Computed values

1. cubic CaSO₄ (space group F-43m, No. 216), +2% uniaxial strain along [111]: PBEsol+D3(BJ) V/N 25.1 Å³/atom; vs expt.: unstrained CaSO4 (Cmcm): volume = 12.73 Å³/atom (diffraction)
2. tetragonal In₄P₂AsSb (space group P-4m2, No. 115), at 4 GPa: GGA-PBEsol V/N 26.6 Å³/atom
3. orthorhombic ordered CdS₀.₇₅Se₀.₂₅ (space group Amm2, No. 38), -1.5% uniaxial strain along [010]: GGA-PBE V/N 26.9 Å³/atom
4. triclinic ordered Si₀.₅Ge₀.₅ (space group P1, No. 1): Tersoff (force field) V/N 19.5 Å³/atom
5. tetragonal Ni₂CoSi₂ (space group I4/mmm, No. 139), at 3 GPa: MACE-MPA-0 (machine-learned potential) V/N 12.1 Å³/atom
6. Ta2Nb4S15 (space group Cm): SevenNet-l3i5 (machine-learned potential) V/N 23.3 Å³/atom
7. 2H-GaAs, +1.2% biaxial strain in the (0001) plane: Tersoff (force field) V/N 22.9 Å³/atom; vs expt.: unstrained GaAs (F-43m): volume = 22.59 Å³/atom (diffraction)
8. cubic TiZrBa₂O₆ (space group Fm-3m, No. 225), -0.8% biaxial strain in the (110) plane: LDA+U+SOC V/N 13.1 Å³/atom
9. monoclinic FeAs₄ (space group C2/c, No. 15), +4.5% biaxial strain in the (100) plane: GGA-PBEsol V/N 19.1 Å³/atom
10. Hf2S3Se (space group Imm2): MACE-MPA-0 (machine-learned potential) V/N 24.1 Å³/atom
11. cristobalite-type GeO₂ (space group P4₁2₁2, No. 92): MACE-MPA-0 (machine-learned potential) V/N 16.1 Å³/atom; vs expt.: GeO2 (P42/mnm): volume = 9.23 Å³/atom (diffraction)
12. tetragonal VTiO₄ (space group I4₁md, No. 109): GGA-PBEsol V/N 10.0 Å³/atom
13. permingeatite (Cu₃SbSe₄): r²SCAN V/N 22.6 Å³/atom; vs expt.: volume = 22.59 Å³/atom (diffraction)
14. anatase TiO2 (space group I41/amd), -1.2% biaxial strain in the (001) plane: MACE-MPA-0 (machine-learned potential) V/N 11.7 Å³/atom; vs expt.: unstrained TiO2 (I41/amd): volume = 11.36 Å³/atom (diffraction)
15. Pb4GeSn3 (space group P2): GGA-PBEsol V/N 36.0 Å³/atom
16. orthorhombic PtGdGe (space group Pnma, No. 62): PBE+U V/N 20.2 Å³/atom
17. tetragonal BAlP₂ (space group P-4m2, No. 115): GGA-PBEsol V/N 15.7 Å³/atom
18. RbCaNi4As4 (space group P4/mmm): GGA-PBE V/N 19.3 Å³/atom
19. trigonal AlInScN₃ (space group P3m1, No. 156), +2% biaxial strain in the (0001) plane: GGA-PBEsol V/N 11.0 Å³/atom
20. monoclinic Ga₅InN₆ (space group Cm, No. 8), -0.5% biaxial strain in the (001) plane: LDA V/N 11.8 Å³/atom
21. rhombohedral ordered Ba₀.₅Sr₀.₅F₂ (space group R-3m, No. 166): GGA-PBE V/N 18.6 Å³/atom
22. trigonal AlInNSb (space group P3m1, No. 156), -1% uniaxial strain along [0001]: LDA V/N 20.7 Å³/atom
23. monoclinic InSe (space group C2/m): PBE+D3 (remark: doubtful: it relaxed to a cell whose proportions differ from the given one's by over 8%) V/N 28.0 Å³/atom
24. rhombohedral ordered ZnS₀.₅Se₀.₅ (space group R3m, No. 160): GGA-PBEsol V/N 20.8 Å³/atom
25. tetragonal ScLuO₂I₂ (space group P4mm, No. 99): SevenNet-l3i5+D3(BJ) (machine-learned potential) V/N 21.4 Å³/atom
26. hexagonal Fe₂Se₃O₉ (space group P6₃/m, No. 176), +3% uniaxial strain along [0001]: CHGNet 0.3.0 (machine-learned potential) (remark: not the ground state) V/N 15.8 Å³/atom; vs expt.: unstrained Fe2Se3O9 (P63/m): volume = 14.04 Å³/atom (293 K, diffraction)
27. trigonal ZnSiN₂ (space group P3m1, No. 156): MACE-MPA-0 (machine-learned potential) V/N 10.9 Å³/atom
28. CsCl-type FeTi: LAK V/N 13.3 Å³/atom; vs expt.: volume = 13.18 Å³/atom (diffraction)
29. simple cubic Bi: PBE+rVV10L V/N 34.5 Å³/atom; vs expt.: Bi (R-3m): volume = 34.99 Å³/atom (4 K, diffraction)
30. tetragonal ordered Hf₀.₅Zr₀.₅O₂ (space group P-4m2, No. 115), +1.2% biaxial strain in the (001) plane: GGA-PBEsol V/N 11.2 Å³/atom
31. trigonal ZrHfIn₂Si₂ (space group P-3m1, No. 164), at 8 GPa: GGA-PBE V/N 18.2 Å³/atom
32. CsCl-type InPd, at 5 GPa: rSCAN V/N 16.9 Å³/atom